Simulation summary

| Crystal | Space group | Case | Functional | Remark | Result | measured |
|---|---|---|---|---|---|---|
| Pd₅CuAs | P4/mmm | neutral Pd vacancy defect (Vac_{Pd}) (11-fold site), 28-site supercell | r2SCAN+SOC | - | electronic DOS in a window of about ±0.4 eV centered on the Fermi energy 0.541 states/eV per atom | - |
| silicon dioxide | C2/m | Ag-on-Si substitution (Ag_{Si}) (site 2 of 3), 1-in-12 replacement | HLE16 | - | total magnetic moment per cell 1 μ_B; maximum spin magnetic moment on a single atom 0.437 μ_B | - |
| MgNbRuAl | F-43m | neutral Al-on-Nb antisite defect (Al_{Nb}), 32-site supercell | optB86b-vdW | doubtful | total magnetic moment per cell 0.005 μ_B | - |
| AlInGe₂O₇ | Imma | - | DFT (LDA) | doubtful: it includes the strain energy of another functional's geometry | enthalpy of mixing ΔH_mix from the Fd-3m end members In₂Ge₂O₇ and Al₂Ge₂O₇ -3.623 meV/atom | - |
| Au₄In₄Sn₃Sb | P1 | neutral Au vacancy defect (Vac_{Au}) (next to 5 In and 3 Sn), 36-site supercell | WC | - | electronic DOS in a window of about ±0.4 eV centered on the Fermi energy 0.407 states/eV per atom | - |
| TiBiSe2 | P-6m2 | (11-20) surface, 7.0 Å film | DFT (PBEsol) | - | magnetic moment per atom 0.00 Bohr magnetons per atom | - |
| Zr₄ZnInC₂ | P-6m2 | - | HISS | - | electronic DOS in a window of about ±0.4 eV centered on the Fermi energy 0.379 states/eV per atom | - |
| Cs₂AuAs | Cmcm | neutral Cs vacancy defect (Vac_{Cs}), 32-atom cell, chemical potentials of the pure elements | MACE-MPA-0 (machine-learned potential) | doubtful: it relaxed to a cell whose proportions differ from the given one's by over 8% | E_form 0.60 eV | - |
| CrFePd₂Pt₄ | P4/mmm | - | MACE-MPA-0 (machine-learned potential) | - | compression modulus 216 GPa | - |
| (11-20) aluminum diboride surface | P6/mmm | 4.5 Å thick film | WC | - | electronic DOS in a window of about ±0.2 eV centered on the Fermi energy 0.313 states/eV per atom | - |
| CrAl₄ | - | (101)-cut slab, film thickness ca. 12 Å, Miller indices {215} in the underlying tetragonal lattice, Ga substitution at the outermost Al positions | DFT (PBEsol) | - | work function φ 4.39 eV | - |
| C49 titanium disilicide | - | - | DFT (r2SCAN) | - | a-axis lattice constant 3.529 Å; b-axis length 13.54 Å; lattice parameter c 3.563 Å | TiSi2 (Cmcm): a = 3.55, b = 13.49, c = 3.55 Å (film, X-ray diffraction, on the paper's own axes) |
| ZnCdW₂Se₈ | P2 | - | DFT (r2SCAN) | - | volume per atom 22.7 Å3/atom | - |
| (0 1 0) K₂TlBr₃ surface | Immm | 6.5 Å thick film | hybrid DFT (HSE06) | - | surface formation energy 0.09 J/m² | - |
| Sc2GeO5 | C2/c | neutral O vacancy (site 7 of 8), 48-atom cell, from the pure elements | OFR2 | doubtful: it includes the strain energy of another functional's geometry | E_form 6.66 eV | - |
| WIr | - | (110)-cut slab, approximately 8 Å thick, with Pt on the outermost Ir sites | DFT (r2SCAN) | - | calculated VBM–CBM gap 0.00 eV | - |
| Mn3B4 | Immm | (100) surface, 7.3 Å film | HSE03 | - | calculated VBM–CBM gap 0.00 eV | bulk Mn3B4 (Immm): band gap 0 eV (metallic, no gap) |
| germanium diarsenide | Pbam | 2D slab, thickness 1 layer | r2SCAN+D3(BJ) | - | average nearest-neighbour interatomic distance 2.444 Å; thickness excluding van der Waals radii 6.003 Å; a-axis lattice constant 3.709 Å; b-axis length 10.49 Å | - |
| (1 0 0) TiFe₂Co₅ surface | I4/mmm | 9.6 Å thick film | DFT (r2SCAN) | doubtful | surface formation energy 2.40 J/m² | - |
| (1 0 0) LaRh₂P₂ surface | P4/nmm | 12.5 Å thick film | rVV10 | - | electronic DOS in a window of about ±0.2 eV centered on the Fermi energy 0.396 states/eV per atom | - |
| (1 0 0) MgAuZn₂ surface | I4/mmm | 4.0 Å thick film | DFT (r2SCAN) | - | average nearest-neighbour interatomic distance 2.657 Å; vertical distance between the film's topmost and bottommost nuclei 2.853 Å; smallest interatomic separation 2.625 Å | - |
| (0 1 0) BaRh₂In₅ surface | Immm | 19.5 Å thick film | PET-OMAD-S (machine-learned potential) | - | surface formation energy 0.90 J/m² | - |
| Y₃PtAu₂In₃ | P31m | neutral Y-on-In antisite defect (Y_{In}), 27-atom cell, chemical potentials of the pure elements | DFT (PBEsol) | - | E_form 0.48 eV | - |
| Cd6HgS5Se2 | R3m | neutral S vacancy (site 4 of 5), 42-atom cell | DFT (r2SCAN) | - | average outward displacement of the defect's nearest neighbors -0.272 Å; largest host-atom relaxation distance 0.641 Å | - |